| Compound | Symmetry | Case | Method | Remark | Result | experiment |
|---|---|---|---|---|---|---|
| Mn7Zn6Ge2 | Fd-3m | - | GGA-PBE | - | cell volume per atom 14 Å3/atom | - |
| cubic Cl3 Cs1 Tl1 | Fm-3m, #225 | - | PET-OMat-S (machine-learned potential) | - | cell volume per atom 36 Å3/atom | - |
| orthorhombic ordered GaP0.75As0.25 | Amm2, #38 | - | LDA | without LO-TO splitting | highest phonon wavenumber at q = 0 (without LO–TO splitting) 363 cm⁻¹ | - |
| tetragonal La1 Nb1 O4 | P-4m2, #115 | - | GGA-PBE | - | E_f -2.8 eV per atom | - |
| monoclinic Gd1 Mn4 O12 Sr3 | Pm, #6 | - | PBE+U | - | net spin moment 1.0 μB/atom | - |
| monoclinic Au2 In2 Ni3 | Cm, #8 | - | MACE-MPA-0 (machine-learned potential) | - | bulk modulus B0 90 GPa | - |
| trigonal S1 Se7 Sn1 Zr3 | P3m1, #156 | - | GLLB-SC | - | electron effective mass m* 0.48 m_e | - |
| hexagonal As1 Ti1 | P6_3/mmc, #194 | initial structure: P63/mmc | LDA | - | DOS within ~0.2 eV of EF 0.472 states/eV per atom; Hill shear modulus 83.20 GPa; Young's modulus (Voigt–Reuss–Hill average) 208.2 GPa; C11 211.4 GPa; C12 89.86 GPa; C13 106.6 GPa | - |
| orthorhombic ordered Ga0.75Al0.25As | Pmm2, #25 | under biaxial strain of +2% in the (100) plane, other dimensions fixed | GFN1-xTB (tight binding) | - | lowest optical-branch frequency at the BZ center (negative for an imaginary mode) 58.49 cm⁻¹ | - |
| hexagonal H6 La1 O6 Y1 | P-6, #174 | lattice fixed to that of YInH6O6 | GGA-PBEsol | - | lowest optical-branch frequency at the BZ center (negative for an imaginary mode) -262.6 cm⁻¹; relative permittivity εr (electronic contribution, averaged over directions) 3.605; long-wavelength refractive index n∞ averaged over polarisation directions 1.899; extraordinary minus ordinary refractive index 0.061 | - |
| monoclinic Al4 Ga1 N6 Y1 | Cm, #8 | under biaxial strain of +1% in the (001) plane | GLLB-SC | - | electron effective mass m* 0.30 m_e | - |
| cubic Hf2 K1 La1 O6 | Fm-3m, #225 | - | GGA-PBE | - | Hill shear modulus 96.04 GPa; Young's modulus (Voigt–Reuss–Hill average) 242.3 GPa; C11 349.0 GPa; C12 79.40 GPa; C44 76.34 GPa | - |
| Au2Pb | Fd-3m | - | r²SCAN | doubtful: differences from other cells or methods may come from unequal k-meshes, smearings or other settings | Hill shear modulus 19.83 GPa; Young's modulus (Voigt–Reuss–Hill average) 55.63 GPa; C11 117.5 GPa; C12 84.42 GPa; C44 22.37 GPa | - |
| orthorhombic Fe1 S1 | Pnma, #62 | - | PET-OMat-S (machine-learned potential) | - | cell volume per atom 14 Å3/atom | Fe1 S1 (P-62c): volume 15.11 Å³/atom (diffraction) |
| cubic Ag1 Cu2 Sn1 | Fm-3m, #225 | under biaxial strain of +3% in the (111) plane | PET-MAD-S 1.6 (machine-learned potential) | - | strain energy per atom 16.72 meV/atom; ⟨σ∥⟩ (tension positive) 5.506 GPa | - |
| monoclinic Cd1 O6 Zn5 | Cm, #8 | - | MACE-MPA-0 (machine-learned potential) | - | cell volume per atom 13 Å3/atom | - |